DFT results

PET-OMat-S (machine-learned potential) gives Zn$_{3}$Hg$_{2}$Pb$_{3}$S$_{8}$ (space group P3m1) a V/N of 27.0 A^3/atom. r2SCAN predicts that LaCoH5 (space group Immm) (at 6 GPa) has a V/N of 8.3 A^3/atom. LDA predicts that W (space group Fd-3m) has a V/N of 16.1 A^3/atom. Measurements on W (Im-3m) find a volume of 15.85 Å³/atom (298 K, diffraction). MACE-MPA-0 (machine-learned potential) predicts that Mn$_{2}$S$_{3}$ (manganese(III) sulfide) (space group R$\bar{3}$c) ((0001) biaxial strain, ε = -0.5%) has a V/N of 16.1 A^3/atom. r2SCAN predicts that InB$_{4}$N$_{2}$As$_{3}$ (space group R3m) has a V/N of 12.6 A^3/atom. HSE06 predicts that Ga$_{4}$Ti$_{2}$Hf (space group Immm) (under an applied pressure of 16 GPa) has a V/N of 14.8 A^3/atom. r2SCAN+D3(BJ) gives Au$_{2}$SnF$_{8}$ (space group P$\bar{1}$) a V/N of 14.4 A^3/atom. HSE06 gives ZnMg5Se4Te2 (space group P3m1) a V/N of 28.0 A^3/atom. rev-vdW-DF2 predicts that VWMo$_{2}$Se$_{5}$Te$_{3}$ (space group Pm) (under an applied pressure of 1.5 GPa) has a V/N of 21.6 A^3/atom. r2SCAN gives NiHf$_{4}$P (space group P4/mcc) a V/N of 17.8 A^3/atom. GFN1-xTB (tight binding) predicts that Al$_{6}$InP$_{7}$ (space group R3m) has a V/N of 22.2 A^3/atom. HSE06 gives RhNaS$_{2}$ (space group R3m) a V/N of 17.8 A^3/atom. HSE06+D3 gives GaHgCl$_{4}$ (space group P$\bar{1}$) (+1.2% axial strain in the [100] direction) a V/N of 29.6 A^3/atom. PBEsol gives Al$_{2}$In$_{3}$P$_{3}$Sb$_{2}$ (space group Imm2) a V/N of 26.6 A^3/atom. r2SCAN gives Ni$_{3}$SnS$_{4}$ (space group P$\bar{4}$3m) a V/N of 17.3 A^3/atom. HSE06 gives AuSr$_{2}$LiO$_{4}$ (space group P4/mmm) ((001) biaxial strain, ε = -2%) a V/N of 13.5 A^3/atom. r2SCAN predicts that SnZn$_{2}$Co$_{3}$ (space group P$\bar{3}$m1) has a V/N of 12.5 A^3/atom. r2SCAN predicts that Ni$_{4}$Co$_{5}$ (space group I4/mmm) has a V/N of 10.6 A^3/atom. rev-vdW-DF2 gives SbN9 (space group R-3) a V/N of 14.2 A^3/atom. PBEsol predicts that Al$_{4}$CdAs$_{2}$P$_{2}$S (space group Pm) ((001) biaxial strain, ε = +0.75%) has a V/N of 22.4 A^3/atom. AM05 gives monoclinic KO3Cl (space group P21/m) a V/N of 17.9 A^3/atom. Measurements on KO3Cl (P21/m) find a volume of 17.05 Å³/atom (diffraction). r2SCAN predicts that NbGe (space group Immm) (-0.75% axial strain in the [100] direction) has a V/N of 17.6 A^3/atom. PBEsol gives Ru$_{3}$W (space group Pm$\bar{3}$m) a V/N of 13.9 A^3/atom. PBEsol gives SnSiN$_{2}$ (space group Ima2) (under an applied pressure of 10 GPa) a V/N of 11.8 A^3/atom. r2SCAN+D4 predicts that C$_{8}$H$_{26}$Al$_{2}$N$_{4}$ (space group P$\bar{1}$) (under an applied pressure of 1.5 GPa) has a V/N of 7.5 A^3/atom. PBEsol predicts that Fe4CoPdNi2 (space group I4/mmm) has a V/N of 11.4 A^3/atom. PBEsol gives EuS$_{2}$ (space group P2$_{1}$/c) a V/N of 20.4 A^3/atom. GAM gives AlTi$_{2}$O (space group P6$_{3}$/mmc) a V/N of 12.9 A^3/atom. r2SCAN gives In$_{4}$P (space group P$\bar{3}$m1) a V/N of 25.3 A^3/atom. MACE-MPA-0 (machine-learned potential) gives CdCu$_{4}$Si$_{2}$S$_{7}$ (space group C2) a V/N of 18.8 A^3/atom. LDA predicts that alpha-carbon monoxide (space group P2$_{1}$3) has a V/N of 16.8 A^3/atom. r2SCAN+D3(BJ) predicts that CCl$_{3}$F (space group Pnma) (under an applied pressure of 6 GPa) has a V/N of 17.2 A^3/atom.